First-principles data

Compound  Symmetry  Case  Functional  Remark  Highest-frequency Γ mode without LO–TO splitting [cm-1]  experiment
ferroelectric LiNbO3  R3c  -1% biaxial strain in the (11-20) plane  PBEsol  without LO-TO splitting  881  unstrained LiNbO3 (R-3): highest zone-centre phonon 738 cm⁻¹ (powder, Raman scattering)
Al4SbBi3  P-43m, No. 215  -  r²SCAN  without LO-TO splitting  325  -
GaSi3C3N  Pm  -  PBEsol  without LO-TO splitting  838  -
Cd6S2Te3Se  P1, No. 1  keeping the Hg6S2Te3Se lattice  PBEsol  without LO-TO splitting  259  -
I3F  Cmc2_1, No. 36  -  PET-MAD-S 1.6+D3(BJ) (machine-learned potential)  without LO-TO splitting  405  -
HfPdZnSi2  I-4m2, No. 119  -  HSE06  without LO-TO splitting  560  -
Ga2BiSbSe4Te2  Cm, No. 8  -  rVV10  without LO-TO splitting  193  -
BeZn2S3  P3m1  at 1 GPa  HISS  without LO-TO splitting  616  -
TiPtCu2  I4/mmm, No. 139  -  PBEsol  without LO-TO splitting  265  -
LaYMo2N6  Pm, No. 6  +2.4% strain along the [001] axis, no transverse cell relaxation  r²SCAN  without LO-TO splitting  936  -
Nb3Zn2In  P4/mmm, No. 123  -  HSE06  without LO-TO splitting  239  -
Sc3Y2N5  I4/mmm, No. 139  -  PET-OMAD-S (machine-learned potential)  without LO-TO splitting  654  -
monoclinic Lu2O3  C2/m  -  r²SCAN  without LO-TO splitting  641  Lu2O3 (Ia-3): highest zone-centre phonon 612 cm⁻¹ (Raman)
MoP  Pnma  -  r²SCAN  without LO-TO splitting  410  MoP (P-6m2): highest zone-centre phonon 409 cm⁻¹ (single crystal, Raman at room temperature)
HfZr2C3  P3m1  -  HSE06  without LO-TO splitting  688  -
In2Al4P3As3  P3m1, No. 156  -2% (0001) biaxial strain  r²SCAN  without LO-TO splitting  467  -